With GFN1-xTB (tight binding), we obtain for orthorhombic Al$_3$PAs$_2$ in Imm2, orthorhombic (at 3 GPa) a lowest q = 0 optical phonon frequency ν$_{opt}$ (minus sign if imaginary) of 59.99 cm-1.
Calculations on Y2InGaO6 in R3 with DFT (PBEsol) yield a CBM effective mass of 0.34 mₑ.
With DFT (PBEsol), we obtain for rhombohedral ScAlO$_3$ in R32, rhombohedral (-2% strain applied along the [0001] axis) an average volume per atom of 10.0 Å3/atom. As measured, unstrained ScAlO3 (Pnma) has a volume of 9.30 Å³/atom (293 K, diffraction).
With optB88-vdW, we obtain for monoclinic AuBiCl$_4$ in C2/m, monoclinic a lowest q = 0 optical phonon frequency ν$_{opt}$ (minus sign if imaginary) of -133.2 cm-1.
Calculations on monoclinic CoNi$_3$Ge$_2$Si$_2$ in Pm, monoclinic (+4.5% equibiaxial strain in (001)) with DFT (r2SCAN) yield an average DOS within approximately ±0.2 eV of the Fermi level of 0.326 states/eV per atom.
Calculations on monoclinic Ge$_2$Sb$_2$Se$_2$Te$_3$ in Cm, monoclinic with DFT (r2SCAN) yield an E$_{form}$ of -0.08 eV per atom.
Calculations on covellite CuS in P6$_3$/mmc, hexagonal with DFT (PBEsol) yield an average volume per atom of 16.5 Å3/atom. Experimentally, it has a volume of 17.01 Å³/atom (diffraction).
Calculations on B5P3As2 in R3m with DFT (PBEsol) yield a low-frequency dielectric constant of 9.7.
With DFT (PBEsol), we obtain for orthorhombic FeCo$_3$ in Cmmm, orthorhombic (+1.2% equibiaxial strain in (001)) a maximum first-shell bond length around cobalt of 2.499 angstrom and a strain perpendicular to the (001) plane of -0.816 %.
With hybrid DFT (HSE06), we obtain for tetragonal PbTiO$_3$ a theoretical electronic band gap of 2.73 eV.
Calculations on alpha-GeTe with DFT (LDA) yield a lattice constant a of 4.137 angstrom, a c of 10.40 angstrom, a theoretical density of 6.470 g cm⁻³ and a mean NN distance of 2.813 angstrom. When it is measured, a = 4.162, c = 10.672 Å (polycrystal, 295 K, XRD) and the density is 6.2 g/cm³.
Calculations on ZrTi5N6 in C2/m with GFN1-xTB (tight binding) yield a B$_0$ of 233 GPa.